Computed values

Formula	Symmetry	Case	Method	Average volume per atom [A^3/atom]	expt.
rhombohedral Ti2Nb2CrN5	R-3m	ordered, space group R-3m, 14% unlike pairs	DFT (PBEsol)	9.6	-
LiNbO3-type ZnGeO3	-	(11-20)-plane biaxial strain: -0.8%	DFT-LDA	9.4	-
rhombohedral ZrTi3Se8	R-3m	-	HSE06+D3(BJ)	21.9	-
Cd2Zn2SSe3	P3m1	-	r2SCAN meta-GGA	24.8	-
magnetite (Fe3O4)	-	uniaxially strained by +1% along [110]	DFT (PBEsol)	10.1	unstrained Fe3O4 (Fd-3m): volume = 10.54 Å³/atom (12 K, diffraction)
monoclinic Sb6TeSe3	Pm	(100)-plane biaxial strain: +3.6%	DFT (PBEsol)	29.5	-
monoclinic C10H10Br4	P2_1/c	under an applied pressure of 6 GPa	r²SCAN+D3(BJ)	10.0	C10H10Br4 (P21/c) at ambient pressure: volume = 12.87 Å³/atom (298 K, diffraction)
Hg3Zn5S6Te2	P3m1	-1% uniaxial strain along [0001]	DFT (PBEsol)	23.5	-
orthorhombic YZn4Ga2	Cmmm	under an applied pressure of 5 GPa	DFT-LDA	15.3	-
cubic ScInBr6	Fm-3m	-	PET-MAD-S 1.6+D3(BJ) (machine-learned potential)	37.1	-
SnSeO	P31	-	DFT-LDA	23.2	-
InN	-	-	MACE-MPA-0 (machine-learned potential)	16.2	volume = 15.39 Å³/atom (diffraction)